Calculations on TiNiIn5 (P4/mmm, no. 123) with DFT-r2SCAN (remark: without LO-TO splitting) yield a highest optical phonon frequency at Γ of 196 cm⁻¹. Calculations on LiAgS (F-43m, no. 216) with AM05 yield a bulk modulus of 58 GPa. With r2SCAN+D3(BJ), we obtain for HgIn2Te3Se (Cm, no. 8) an average volume per atom of 33.8 Å3/atom. Calculations on Pt2AgGa2 (P-3m1, no. 164) with DFT-r2SCAN yield an average volume per atom of 17.2 Å3/atom. Calculations on TiNiPd2 (P4/mmm, no. 123) with r2SCAN+rVV10 yield an average volume per atom of 13.5 Å3/atom. Calculations on Hf6CNO (P312, no. 149) (-4.5% uniaxial strain parallel to [1-100]) with MS-B86bl yield a density of states within about 0.2 eV of the Fermi energy of 0.674 states/eV per atom. With DFT-HSE06, we obtain for ZrSH2 (R3m, no. 160) a calculated E_g^dir of 0.964 eV. With SG4, we obtain for ordered AgIn0.5Ga0.5 (P4/mmm, no. 123) (remark: doubtful) a mean carrier speed at the Fermi energy of 11.03 10⁵ m/s. With PET-OMat-S (machine-learned potential), we obtain for Zr3TaC2N2 (R-3m, no. 166) a modulus of rigidity (Hill average) of 154.7 GPa, a Hill-averaged Young's modulus of 384.2 GPa, a c11 of 445.3 GPa, a c12 of 134.6 GPa, a c13 of 162.1 GPa and a c33 of 421.9 GPa. Calculations on CoPd3 (Pm-3m, no. 221) with DFT-r2SCAN yield an average volume per atom of 14.2 Å3/atom. With rev-vdW-DF2, we obtain for FeNiAs (P-62m) (remark: not the ground state) a spin polarization near the Fermi level of -49.15 % and a largest local spin magnetic moment μ_spin of 1.562 Bohr magnetons. Calculations on Nb2Ru (P-3m1, no. 164) with DFT-r2SCAN yield a unit-cell edge length a of 4.527 Å, a c lattice constant of 5.531 Å, a theoretical density of 9.707 g/cm³, a ⟨d_NN⟩ of 2.748 Å, a minimum first-shell distance around Nb of 2.740 Å and a distance from Nb to its farthest first-shell neighbor of 2.791 Å. Calculations on Ba2Sr3Pd (Immm) (-0.8% biaxial strain in the (001) plane) with AM05 yield a density of states within about 0.2 eV of the Fermi energy of 0.972 states/eV per atom. With DFT-r2SCAN, we obtain for Na2InI3 (Immm, no. 71) a unit-cell edge length a of 4.646 Å, a lattice constant b of 6.733 Å, a c lattice constant of 14.24 Å, a theoretical density of 4.038 g/cm³, a ⟨d_NN⟩ of 3.245 Å and an average distance between In and its 6 nearest neighbours of 3.431 Å. Calculations on HfTi3Ga2N2 (P3m1) with r2SCAN+rVV10 (remark: doubtful: it includes the strain energy of another functional's geometry) yield an E_form of -1.34 eV atom⁻¹. With PET-MAD-S 1.6 (machine-learned potential), we obtain for ZnSb2 (Immm) an E_form of 0.12 eV atom⁻¹. With SCAN, we obtain for CdSe (Fm-3m) (at 0.5 GPa) (remark: doubtful: the average over energy may be far from the value at the Fermi level itself, and can even change the other way) a density of states within about 0.2 eV of the Fermi energy of 0.210 states/eV per atom and a mean carrier speed at the Fermi energy of 3.358 10⁵ m/s. In experiments on HfSi2 (Cmcm), the volume is 16.23 Å³/atom (diffraction). Calculations on C49 HfSi2 (Cmcm) with rev-vdW-DF2 yield an average volume per atom of 16.3 Å3/atom. With PET-OMat-S (machine-learned potential), we obtain for BaIr (R-3m) (remark: without LO-TO splitting) a highest optical phonon frequency at Γ of 119 cm⁻¹. Calculations on Pb3GeO6 (R-3, no. 148) with DFT-r2SCAN yield a theoretical density of 9.926 g/cm³, a ⟨d_NN⟩ of 2.074 Å, a unit-cell edge length a of 5.801 Å, a c lattice constant of 13.61 Å and a mean Ge-site bond distance (CN = 6) of 1.917 Å. With DFT-HSE06, we obtain for ordered Ge0.375Si0.625 (R3m, no. 160) (+1.6% uniaxial strain parallel to [0001]) a calculated band gap E_g of 0.94 eV. With rVV10, we obtain for Zr3S4Te2 (P-3m1) an average volume per atom of 25.8 Å3/atom. Calculations on Re5Ga (Cmmm, no. 65) with DFT-r2SCAN yield a lowest Γ-point phonon frequency excluding acoustic modes (imaginary reported as negative) of 66.73 cm⁻¹. With DFT-PBEsol, we obtain for IrCu2Al3 (Cmmm, no. 65) a bulk modulus of 168 GPa. With MACE-MPA-0 (machine-learned potential), we obtain for Mg2SnSiP4 (I-4, no. 82) a c44 of 38.98 GPa, a Poisson's ratio from the Hill-averaged bulk and shear moduli of 0.335, an aggregate compressional wave velocity V_P of 6.357 km s⁻¹, a S-wave velocity of the polycrystalline material of 3.165 km s⁻¹ and an elastic-constant Debye temperature T_D of 370.9 K. With DFT-r2SCAN, we obtain for rhombohedral KNbO3 (R3m) (+1% biaxial strain in the (0001) plane) an elastic strain energy of 2.277 meV/atom and an average in-plane stress (tensile positive) of 2.748 GPa. Calculations on RbNbSe3 (Cmc2_1, no. 36) (ε_biax = +2% in the (001) plane, all other strains zero) with r2SCANh yield a calculated band gap E_g of 0.64 eV. Calculations on Na2PtI4Br2 (P-1) with rVV10 yield an average volume per atom of 32.7 Å3/atom. With DFT-HSE06, we obtain for Mn3PtN (P-4m2) a density of states within about 0.4 eV of the Fermi energy of 0.213 states/eV per atom and a largest local spin magnetic moment μ_spin of 3.871 Bohr magnetons. With DFT-r2SCAN, we obtain for ScInSe2 (R-3m, no. 166) an E_form of -1.37 eV atom⁻¹. Calculations on ordered CdBr1.5Cl1.5 (C2, no. 5) (under 1 GPa) with TASK yield a calculated E_g^dir of 3.230 eV. With HLE17, we obtain for CsRb2TcO4 (I-4, no. 82) a m_e* of 2.80 m_e.